DFT results

When zinc-blende AlAs (F-43m) (on the r2SCAN structure) is calculated with G0W0 and the Wannier-Mott model, for the lowest exciton, which may be dark or indirect (remark: estimated for the indirect exciton, with the direct one at 3.17 eV, and with the binding by the Wannier–Mott model), the computed optical gap is 2.43 eV. Experiment gives AlAs (F-43m) a band gap of 2.16 eV (approximate).
We ran G0W0 and the Wannier-Mott model, for the lowest exciton, which may be dark or indirect on livingstonite (HgSb4S8) (geometry: r2SCAN-rVV10) (remark: estimated for the indirect exciton, with the direct one at 1.89 eV, and with the binding by the Wannier–Mott model) and found that its computed optical gap is 1.73 eV. As measured, HgSb4S8 (C2/c) has a band gap of 1.6 eV (295 K, p-type).
We ran r2SCAN with independent particles and HSE06's gap, where absorption reaches 1 per μm on calciotantite (CaTa4O11) (using the r²SCAN-relaxed structure) (remark: by direct transitions alone, 0.09 eV above the indirect gap) and found that its computed optical gap is 5.23 eV. Measurements on it find a band gap of 4.4 eV (powder).
We ran r2SCAN+U+rVV10 with independent particles and G0W0's gap, where absorption reaches 1 per μm on lawrencite (FeCl2) (R-3m) (on the r2SCAN+U+rVV10 structure) and found that its computed optical gap is 2.69 eV.
We ran r2SCAN with independent particles and HSE06's gap, where absorption reaches 1 per μm on monoclinic GdCd4O(BO3)3 (Cm, no. 8) (using the r²SCAN-relaxed structure) (remark: by direct transitions alone, 1.03 eV above the indirect gap) and found that its computed optical gap is 4.74 eV.
When tetragonal Na2ZnGe2Se6 (I4/mcm, no. 140) (geometry: r2SCAN-rVV10) is calculated with G0W0 and the Bethe-Salpeter equation, for the lowest exciton, which may be dark or indirect (remark: estimated for the indirect exciton, with the direct one at 2.71 eV), the computed optical gap is 2.54 eV. Experimentally, Na2ZnGe2Se6 (tetragonal) has a band gap of 2.36 eV.
When tetragonal Sr2CuO2Br2 (I4/mmm, no. 139) (structure optimized with r2SCAN+rVV10+U) is calculated with r2SCAN+U+rVV10 with independent particles and G0W0's gap, where absorption reaches 1 per μm (remark: by direct transitions alone, 0.57 eV above the indirect gap), the computed optical gap is 2.64 eV.
We ran r2SCAN with spin-orbit coupling, by independent particles and with the shift to HSE06's gap, where absorption reaches 1 per μm on rock-salt BaSe (geometry: r2SCAN-rVV10) (remark: by direct transitions alone, 0.21 eV above the indirect gap) and found that its computed optical gap is 2.88 eV. Experiment gives it a band gap of 3.58 eV.
We ran r2SCAN with independent particles and HSE06's gap, where absorption reaches 1 per μm on orthorhombic KAg11V4O16 (Pbca, no. 61) (using the r²SCAN-relaxed structure) and found that its computed optical gap is 2.34 eV.
When monoclinic Ba3Ta2Se9 (P2_1/c, no. 14) (geometry: r2SCAN-rVV10) is calculated with G0W0 and the Wannier-Mott model, for the lowest exciton, which may be dark or indirect (remark: with the binding by the Wannier–Mott model), the computed optical gap is 2.19 eV. Experimentally, it has a band gap of 1.6 eV (monoclinic Ba3TM2Se9 type, powder, 298 K, UV-vis diffuse reflectance).
We ran r2SCAN+U+rVV10 with independent particles and r2SCAN+U+rVV10's gap, where absorption reaches 1 per μm on CdI2-type CoBr2 (structure optimized with r2SCAN+rVV10+U) and found that its computed optical gap is 3.01 eV. Measurements on CoBr2 (P-3m1) find a band gap of 3.0 eV (film, 1 layer, scanning tunnelling spectroscopy).
We ran G0W0 and the Bethe-Salpeter equation, for the lowest exciton, which may be dark or indirect on cubic Bi4Ge3O12 (I-43d, no. 220) (using the r²SCAN-relaxed structure) and found that its computed optical gap is 5.02 eV. When Bi4Ge3O12 (I-43d) is measured, the band gap is 4.1 eV (eulytite, 298 K, approximate).